First-principles data

* Mg6SSe2Te3 (Pm, no. 6): HSE06@PBE calculated minimum direct band gap 2.771 eV
* Sr2PbO4 (I4/mmm): revTPSS calculated minimum direct band gap 1.762 eV [experiment: Sr2PbO4 (orthorhombic Pbam): band gap 1.75 eV (powder, 300 K, UV-Vis diffuse reflectance)]
* In2Ga3P4As (R3m, no. 160): mBEEF calculated minimum direct band gap 0.690 eV
* TiSSe, sheet, +1% uniaxial strain in its plane, at right angles to a shortest lattice vector: GFN1-xTB (tight binding) (remark: doubtful: the gap is so narrow that the bands may be crossed or inverted) calculated minimum direct band gap 0.058 eV
* C34H28N4 (C2/m, no. 12): BEEF-vdW calculated minimum direct band gap 0.832 eV
* Zn2AlBiO6 (R3, no. 146): DFT-LDA calculated minimum direct band gap 0.455 eV
* Ga4AlInN6 (Cmmm, no. 65), -0.8% uniaxial strain along [001]: evGW0@r²SCAN calculated minimum direct band gap 2.415 eV
* K2SnSeTe (P21/m): r2SCAN meta-GGA calculated minimum direct band gap 1.329 eV
* Ca4Zr3O10 (I4/mmm, no. 139), on the lattice of Sr4Zr3O10: HSE06 hybrid DFT calculated minimum direct band gap 5.204 eV, median of the optical transition energies 9.190 eV
* InGaPAs (Pmm2, no. 25), +0.8% biaxial strain in the (001) plane: M08-SO calculated minimum direct band gap 2.648 eV
* B7NP6 (I-4m2, no. 119): HLE17 calculated minimum direct band gap 1.468 eV
* CO2-III (Cmce), +2.4% uniaxial strain along [100], other dimensions held: HSE06+D3 calculated minimum direct band gap 8.705 eV, harmonic mean of the directional hole effective masses 3.211 mₑ
* Ca2B2SiO7 (P-421m, no. 113), +2% uniaxial strain along [100], other dimensions held: PBE0 calculated minimum direct band gap 8.378 eV
* TiO2(B): r2SCAN meta-GGA calculated minimum direct band gap 3.392 eV [experiment: TiO2 (anatase, I41/amd): smallest direct gap 3.5 eV]
* ScSb3Se4TeS (Pm), at 1.5 GPa: r²SCAN0 calculated minimum direct band gap 1.548 eV
* Mg2C3 (Pnnm, no. 58), +2% biaxial strain in the (001) plane: r²SCANh calculated minimum direct band gap 3.289 eV
* Hf2ZrSn2Se10 (P-3m1, no. 164): DFT-LDA calculated minimum direct band gap 0.905 eV
* Hf4Rh4Sb3As (P-43m, no. 215): HSE06 hybrid DFT calculated minimum direct band gap 1.581 eV, harmonic mean of the directional hole effective masses 0.313 mₑ
* SbO2 (C2/c), on the lattice of BiO2: M06-HF calculated minimum direct band gap 9.147 eV [experiment: unstrained SbO2 (Pna21): band gap 3.26 eV (powder, UV-vis absorption at room temperature)]
* Ag2BaNb2O7 (I4/mmm, no. 139): r²SCANh calculated minimum direct band gap 2.612 eV
* Si2H2Cl4 (P21/c, no. 14), at 3 GPa: HSE06+D3 calculated minimum direct band gap 5.797 eV
* C4H10N4Se2 (P-1, no. 2), at 4 GPa: optB88-vdW calculated minimum direct band gap 2.752 eV
* C6Br6 (P21/c, no. 14), -0.75% biaxial strain in the (100) plane: HSE06+D3 calculated minimum direct band gap 3.678 eV, harmonic mean of the directional hole effective masses 2.236 mₑ, total energy per atom referenced to zero strain 0.145 meV per atom, mean in-plane stress σ∥ (positive = tensile) -0.090 GPa
* kyanite (Al2SiO5): HSE06 hybrid DFT calculated minimum direct band gap 7.839 eV [experiment: band gap 9.4 eV (kyanite, 300 K, normal-incidence specular reflectance)]
* chalcopyrite CuAlS2 (I-42d), +1% biaxial strain in the (001) plane: HSE06 hybrid DFT calculated minimum direct band gap 3.156 eV, harmonic mean of the directional hole effective masses 0.801 mₑ, total energy per atom referenced to zero strain 0.801 meV per atom, mean in-plane stress σ∥ (positive = tensile) 0.658 GPa [experiment: unstrained CuAlS2 (I-42d): hole mass 1.1 m_e (single crystal, heavy holes, topmost valence band V1, from exciton translation mass 1.0-1.3, exciton reflectivity analysis); unstrained CuAlS2 (chalcopyrite, I-42d): band gap 3.49 eV (direct)]
* Mg2Hf2SnO8 (C2/m, no. 12): GW (G₀W₀@r²SCAN) calculated minimum direct band gap 6.085 eV
* Mg2CdZnS4 (Cm, no. 8): HSE06 hybrid DFT calculated minimum direct band gap 3.251 eV
* NaLuO2 (I41/amd), on the lattice of NaTbO2: HSE06 hybrid DFT calculated minimum direct band gap 5.276 eV
* Ba2CaMoO6 (C2/m, no. 12): GGA-PBEsol calculated minimum direct band gap 2.212 eV
* C10H5ClF2As2OS (P-1, no. 2): PBEsol+D3 calculated minimum direct band gap 1.681 eV
* Li2GeF6 (P321): r2SCAN meta-GGA calculated minimum direct band gap 7.547 eV
* Cs3NbO8 (I-42m), on the lattice of Rb3NbO8: HSE06 hybrid DFT calculated minimum direct band gap 4.917 eV, polycrystalline shear modulus in the Voigt-Reuss-Hill approximation 14.93 GPa, Young's modulus (Voigt–Reuss–Hill average) 40.85 GPa, second-order elastic constant C11 101.5 GPa, second-order elastic constant C12 55.63 GPa, second-order elastic constant C13 31.30 GPa